According to optPBE-vdW, S substituting for Cl (S_Cl) (site 3 of 3) in a sheet of VNICl3 (with 5.56% sulfur) (remark: doubtful) has an E_vac − E_VBM of 6.71 eV.
According to rev-vdW-DF2, La substituting for Hf in Hf2TiSe4Te2 [C2/m] (1 in 6) has an electronic DOS in a window of about ±0.4 eV centered on the Fermi energy of 0.304 states/eV per atom.
At the HSE06 hybrid DFT level, CaMn2Bi2 [P21/m] (remark: not the ground state) shows an electronic DOS in a window of about ±0.4 eV centered on the Fermi energy of 0.206 states/eV per atom, a degree of spin polarisation around EF of -35.80 % and a highest spin moment of any atom of 4.715 μB. When CaMn2Bi2 (trigonal CaAl2Si2-type, P-3m1) is measured, the ordered moment is 3.85 μB (for Mn, neutron diffraction).
According to r2SCAN+D3(BJ)-ATM, Cu2ZnSnS4 [I-4, #82] has a theoretical widest DOS gap near the Fermi level EF of 0.512 eV and a theoretical HOMO-LUMO energy gap ΔEHL of 0.512 eV.
According to r2SCAN meta-GGA, MgCd3Zn2Te5S [Cm, #8] has an electron band mass of 0.14 mₑ.
At the M05-2X level, the neutral Li self-interstitial (Li_i) in Li2PdBr6 [P-31m, #162] (supercell of 27 atoms) (remark: doubtful) shows a theoretical widest DOS gap near the Fermi level EF of 2.697 eV and a theoretical HOMO-LUMO energy gap ΔEHL of 2.697 eV.
According to r2SCAN meta-GGA, a (100) slab of Sr2Zn3As2O2 [I4/mmm, #139] (6.1 Å thick layer) has an E_vac − E_VBM of 3.94 eV.
According to DFT (PBEsol), Sc5SiSeS4 [C2/m] has a volume per atom of 19.4 A^3/atom.
According to vdW-DF-cx, O substituting for Cl (3-fold site) in Y2NCl3 [Pbcn] (1 in 12) (remark: doubtful: the run may have ended in a false, metastable or unconverged electronic or spin state) has a total magnetic moment per cell of 0.013 μB and a highest spin moment of any atom of 0.037 μB.
According to DFT (PBEsol), Fe3Co4Ge2 [P-3m1, #164] has a volume per atom of 11.2 A^3/atom.
At the HSE06 hybrid DFT level, DyCo2Ge2 [I4/mmm] shows a theoretical band gap of 0.00 eV.
According to HSE12s, a (11-20) slab of Na2Li2SrP2 [R-3m, #166] (8.8 Å thick layer) has a theoretical band gap of 1.45 eV.
According to HSE06 hybrid DFT, Sn substituting for Ga (SnGa) (site 1 of 2) in In5Ga2P7 [R3m, #160] (on 1 of 6 sublattice sites) (remark: doubtful: a missing or small moment may come from starting with too little spin, or none) has a total magnetic moment per cell of 0.002 μB and a highest spin moment of any atom of 0.000 μB.
At the r2SCAN meta-GGA level, the (100) surface of NbIr [Pmma] (13.7 Å film) shows an electronic DOS in a window of about ±0.2 eV centered on the Fermi energy of 0.594 states/eV per atom.
According to r2SCAN+SOC, a (010) slab of Ca3Ir2Ge4 [C2/m, #12] (4.3 Å thick layer) has a theoretical band gap of 0.00 eV.
At the r2SCAN meta-GGA level, a (10-11) slab of MgHfO3 [R-3, #148] (4.4 Å thick layer) shows an E_vac − E_CBM of 1.19 eV.
According to HSE06 hybrid DFT, a (11-20) slab of PbMn2Cl6 [P-31m, #162] (9.7 Å thick layer) has an E_vac − E_VBM of 7.36 eV.
At the r2SCAN meta-GGA level, a (11-20) slab of LaNiO3 [R-3c, #167] (8.1 Å thick layer) shows an E_vac − EF of 5.85 eV.
According to SevenNet-0 (machine-learned potential), Mg4Pt2GaGe [P-6m2, #187] (remark: without LO-TO splitting) has a maximum zone-center phonon frequency (no LO-TO splitting) of 278 cm^-1.
At the N12 level, a (001) slab of Ca2NF [Fd-3m, #227] (4.9 Å thick layer) (remark: doubtful: it includes the strain energy of another functional's geometry) shows a surface energy γ of 0.57 J m⁻².
According to DFT (PBEsol), HfPtSi2 [Pmn21, #31] has a volume per atom of 15.2 A^3/atom.
At the DFT-LDA level, Br substituting for S (BrS) (site 1 of 2) in a sheet of ZrTiSnS6 (on 1 of 24 sublattice sites) shows an E_vac − EF of 6.05 eV.
At the r2SCAN meta-GGA level, a (100) surface slab of NbPt (~9 Å thick, outermost Nb replaced by Ti) shows an E_vac − EF of 4.34 eV.
At the SevenNet-l3i5 (machine-learned potential) level, Pr substituting for La in Mg2LaNbN4 [Pmn21] (1 in 4) shows a substitutional energy of 0.28 eV.